First-principles data

Task: estimate the DFT (PBEsol) result for VPt4 [I4/m].
Answer: bulk elastic modulus 282 GPa

Q: What does PET-OMAD-S (machine-learned potential) give for Ba3Si5 [P-62m]?
A: The bulk elastic modulus is 42 GPa.

Experimentally, ScAg4 (I4/m) has a volume of 17.58 Å³/atom (diffraction).
Task: estimate the r2SCAN meta-GGA result for ScAg4 [I4/m].
Answer: atomic volume 17.7 Å3/atom

Task: estimate the LDA (VWN) result for MgCdZn2O4 [I-4m2] (under biaxial strain of +3% in the (001) plane, other dimensions fixed).
Answer: theoretical energy gap 0.27 eV

Q: What does BEEF-vdW give for SrCa3S4 [P4/mmm] (uniaxial strain ε = -0.75% along [110]) (remark: without LO-TO splitting)?
A: The highest Γ-point phonon frequency is 280 cm⁻¹.

Q: What does r2SCAN meta-GGA give for KLiSe [P-6m2]?
A: The electron band mass is 0.32 m0.

Task: estimate the HSE06 hybrid DFT result for PtAuAl4 [P4/mmm] (remark: doubtful: the k-mesh, or the interpolation on it, may be too coarse).
Answer: maximum phonon frequency at Γ (simulation cell) 335.5 cm⁻¹

Task: estimate the MACE-MPA-0 (machine-learned potential) result for NbMo7 [Im-3m].
Answer: G_Hill 107.4 GPa, E_VRH 287.5 GPa, C11 517.2 GPa, C12 187.3 GPa, C44 80.03 GPa and Poisson's ratio νH in the Hill approximation 0.339

Q: What does DFT (PBEsol) give for V2ZnN [R-3m] (on the lattice of Ti2ZnN)?
A: The phonon contribution to the basal-plane electrical resistivity at 300 K is 31.66 μΩ-cm, the phonon-limited electrical resistivity ρc at 300 K is 22.66 μΩ-cm, the λ is 0.383 and the mean free path of electrons at 300 K is 4.638 nm.

Task: estimate the r2SCAN meta-GGA result for YAsO3 [R3m].
Answer: theoretical energy gap 4.67 eV

Task: estimate the DFT (PBEsol) result for Mg3BeN2O [P4/mmm].
Answer: theoretical smallest direct gap 1.405 eV

Q: What does r²SCAN+D4 give for K3Al2GaSb3H3 [Cm] (remark: doubtful: it includes the strain energy of another functional's geometry)?
A: The enthalpy of formation is -0.42 eV atom⁻¹.

Q: What does r2SCAN meta-GGA give for Ta3VW2C3 [P3m1]?
A: The intrinsic resistivity at 300 K is 23.9 μΩ-cm.

Q: What does DFT (PBEsol) give for ZnHfSb [P4/nmm]?
A: The C33 is 196.6 GPa, the C44 is 49.88 GPa, the Poisson's ratio νH in the Hill approximation is 0.275, the isotropic aggregate VP is 3.938 km s⁻¹, the isotropic aggregate VS is 2.194 km s⁻¹ and the ΘD (elastic) is 265.9 K.

Q: What does PET-MAD-S 1.6 (machine-learned potential) give for Sc2GeSe4 [Fd-3m]?
A: The isotropic aggregate VP is 3.970 km s⁻¹, the isotropic aggregate VS is 1.682 km s⁻¹ and the ΘD (elastic) is 191.7 K.

Q: What does DFT (PBEsol) give for Ca4Pt [Pm-3m] (using the Ca4Ni cell parameters)?
A: The density of states within about 0.2 eV of the Fermi energy is 0.649 states/eV per atom.